Simulation summary

Q: What does PET-OMat-S+D3(BJ) (machine-learned potential) give for ordered Ga0.4Al0.6N in R3m?
A: The average volume per atom is 10.9 A^3/atom.

Task: estimate the DFT (PBEsol) result for ordered Sc0.6Ga0.2Al0.2N in R3m (+1.5% axial strain in the [0001] direction).
Answer: average volume per atom 13.0 A^3/atom

Task: estimate the HSE06+D3(BJ) result for TiMo3S6Te2 in P3m1 (+1.5% biaxial strain in the (0001) plane).
Answer: average volume per atom 18.9 A^3/atom

Q: What does EAM (force field) give for Cu2Ti in Cmcm (remark: doubtful: it relaxed to a cell whose proportions differ from the given one's by over 8%)?
A: The average volume per atom is 13.9 A^3/atom.

Task: estimate the DFT (PBEsol) result for GaMgTiZn in Pmmm.
Answer: average volume per atom 15.7 A^3/atom

Q: What does PET-OMAD-S (machine-learned potential) give for NbV4Zr in F-43m (+0.5% axial strain in the [111] direction)?
A: The average volume per atom is 15.3 A^3/atom.

Task: estimate the HSEsol result for Hf3TiCN3 in Pmmm.
Answer: average volume per atom 11.1 A^3/atom

Q: What does r2SCAN meta-GGA give for Mo3N4Ti in P-6m2?
A: The average volume per atom is 9.9 A^3/atom.

Q: What does DFT-LDA give for Ti3Cu4Ge2 in P-62m?
A: The average volume per atom is 13.4 A^3/atom.

Q: What does HSE06 hybrid DFT give for ordered Cd0.5Zn0.5S0.25Te0.75 in P3m1?
A: The average volume per atom is 29.7 A^3/atom.

Q: What does DFT (PBEsol) give for ordered MgS0.4Se0.2Te0.4 in R3m?
A: The average volume per atom is 27.3 A^3/atom.

Task: estimate the r2SCAN meta-GGA result for AuCsMgSe2 in Cmme.
Answer: average volume per atom 30.2 A^3/atom

Task: estimate the SevenNet-0 (machine-learned potential) result for NiPt2Cu in Pmmm.
Answer: average volume per atom 13.7 A^3/atom

Task: estimate the r2SCAN meta-GGA result for Y6AlCr2N3 in C2/m (remark: not the ground state).
Answer: average volume per atom 20.1 A^3/atom

Q: What does DFT (PBEsol) give for CdO4Rb2Zn2 in C2/m?
A: The average volume per atom is 15.8 A^3/atom.

Q: What does PET-OMAD-S (machine-learned potential) give for ordered CuGaSe0.5S1.5 in C2?
A: The average volume per atom is 19.0 A^3/atom.

Q: What does r2SCAN+SOC give for hexagonal lanthanum oxide (-0.75% axial strain in the [1-100] direction)?
A: The average volume per atom is 16.4 A^3/atom.
Experiment gives unstrained La2O3 (Ia-3) a volume of 18.62 Å³/atom (diffraction).

Task: estimate the r2SCAN+rVV10 result for In2MgS4Sn in I-42m.
Answer: average volume per atom 24.4 A^3/atom

Q: What does r2SCAN meta-GGA give for Pb3S3SeSn in R3m?
A: The average volume per atom is 26.8 A^3/atom.

Task: estimate the DFT (PBEsol) result for In4N3P in Pm.
Answer: average volume per atom 17.7 A^3/atom

Q: What does PET-MAD-S 1.6 (machine-learned potential) give for AlCu2Sr in R-3m?
A: The average volume per atom is 21.3 A^3/atom.

Q: What does DFT (PBEsol) give for ordered W0.5Mo0.5Ru in P4/mmm?
A: The average volume per atom is 14.4 A^3/atom.

Task: estimate the DFT (PBEsol) result for B19 PtV (+0.8% axial strain in the [010] direction).
Answer: average volume per atom 13.8 A^3/atom
Measurements on unstrained PtV (P4/mmm) find a volume of 14.08 Å³/atom (diffraction).

Task: estimate the DFT (PBEsol) result for I4Na2Pb in Cmmm (+1.2% equibiaxial strain in (001)).
Answer: average volume per atom 38.3 A^3/atom